Computed values

formula & symmetry & system & observed & method & remark & result \\
\hline
Cr$_{5}$Al & P4/mmm, #123 & - & - & PBEsol & doubtful & atomic volume 11.9 Å³/atom \\
Co$_{3}$Pt$_{2}$Ni$_{3}$ & P-4m2, #115 & - & - & r²SCAN & - & DOS within ~0.4 eV of E$_{F}$ 0.809 states/eV per atom; spin polarisation in the vicinity of the Fermi level -66.85 %; maximum site-projected spin moment 2.142 Bohr magnetons \\
Mo2N3 & Cm & neutral C interstitial, 30-atom cell & - & PBEsol & - & calculated HOMO-LUMO energy gap ΔE$_{HL}$ 0.000 eV \\
MnSi$_{2}$ & I4/mmm, #139 & - & - & r²SCAN & - & magnetization M 0.32 μB per atom \\
La$_{4}$RhIn & C2/c, #15 & Al$_\text{In}$, 1-in-4 replacement & - & HSE06 & - & substitutional energy 0.48 eV \\
B$_{2}$NP & Pmc2$_{1}$, #26 & - & - & PBEsol & - & bulk elastic modulus 235 GPa \\
YNpSb$_{2}$ & P4/mmm, #123 & La$_\text{Np}$, 1-in-8 replacement & - & PBEsol & - & substitutional energy -2.44 eV \\
AgSbTe2 & Fd-3m & (110) surface, 9.0 Å film & bulk AgSbTe2 (alloy, Fm-3m): band gap = 0.3 eV (optical reflectance) & HSE06 & - & calculated band gap E$_{g}$ 0.00 eV \\
Fr$_{8}$Pd$_{4}$Sb$_{3}$As & Imm2, #44 & - & - & r²SCAN & - & atomic volume 42.7 Å³/atom \\
Na$_{4}$LiI$_{5}$ & Immm, #71 & (100)-oriented surface, d$_{slab}$ = 6.7 Å & - & PBEsol & - & γ$_{surf}$ 0.24 J/m^2 \\
CsLaTe$_{2}$ & R-3m, #166 & (11-20)-oriented surface, d$_{slab}$ = 7.0 Å & - & HSE06 & - & EA 2.47 eV \\
Ca2RhNiGe2 & P-4m2 & neutral Ni vacancy, 24-atom cell & - & r²SCAN & - & DOS within ~0.4 eV of E$_{F}$ 0.667 states/eV per atom \\
Hg$_{2}$B$_{23}$P$_{10}$As$_{10}$Sb$_{5}$ & P1, #1 & middle pair & - & r2SCAN+D3(BJ) & doubtful: the cell isn't fully relaxed & energy change ΔE on forming the pair from isolated defects -0.796 eV \\
ZrNiSi2 & Cmcm & (001) surface, 9.6 Å film & - & HISS & - & DOS within ~0.2 eV of E$_{F}$ 0.316 states/eV per atom \\
In$_{2}$Sb$_{2}$Se$_{3}$Te$_{3}$ & C2/m, #12 & freestanding sheet, 1-layer-thick film & - & HSE12 & - & calculated band gap E$_{g}$ 0.00 eV \\
NbWSe$_{2}$Te$_{2}$ & Cm, #8 & - & - & HSE06 & doubtful: it includes the strain energy of another functional's geometry & formation energy from the elements -0.53 eV atom⁻¹ \\